Calculated properties

Calculations on Ga2Mn4GeC in P-3m1, no. 164 with SevenNet-l3i5 (machine-learned potential) yield an incompressibility of 90 GPa.
Calculations on ordered Si0.5Sn0.5 in P63mc, no. 186 with GFN1-xTB (tight binding) yield an energy per atom referenced to the P3m1 structure of 4.53 meV atom⁻¹.
Calculations on Zn2CdMg2O5 in I-4m2, no. 119 with LMBJ yield an electron effective mass m* of 0.45 mₑ.
With DFT-r2SCAN, we obtain for Ni3Mn3Ga2 in Pmmm (on the lattice of Ni3Zn3Ga2) an incompressibility of 157 GPa.
Calculations on InZnY2 in P4/mmm, no. 123 with RPA@r²SCAN yield an E_f of -0.49 eV atom⁻¹.
With r²SCAN+D3(BJ), we obtain for carbon ditelluride in Cmce, no. 64 (pressure: 3 GPa) a longest C bond length in the first coordination shell of 1.913 Å and a ΔV/V0 of -21.78 %.
With PET-MAD-S 1.6 (machine-learned potential), we obtain for Ba2GeF8 in C2/m, no. 12 an E_f of -3.56 eV atom⁻¹.
When unstrained Ba2OTe (P4/nmm) is measured, the band gap is 2.93 eV (single crystal, optical absorption edge). Calculations on Ba2OTe in P4/nmm (-3% biaxial strain in the (001) plane) with DFT (LDA) yield a computed Eg^dir of 1.560 eV.
With DFT-r2SCAN, we obtain for TiSnF6 in Fm-3m, no. 225 a V/N of 19.4 Å3/atom.
Calculations on Ga4CdP4S in R3m, no. 160 ((10-10) in-plane biaxial strain of +1.5%, no out-of-plane cell relaxation) with DFT-HSE06 yield a mean nearest-neighbour distance of 2.388 Å, a shortest Ga–neighbor distance in the first coordination shell of 2.324 Å and a longest Ga bond length in the first coordination shell of 2.408 Å.
With MACE-MPA-0 (machine-learned potential), we obtain for MoTi3CN in Amm2, no. 38 an incompressibility of 224 GPa.
With DFT-HSE06, we obtain for NpCs2I6 in Fm-3m, no. 225 a largest single-site spin moment (m_max) of 3.230 Bohr magnetons.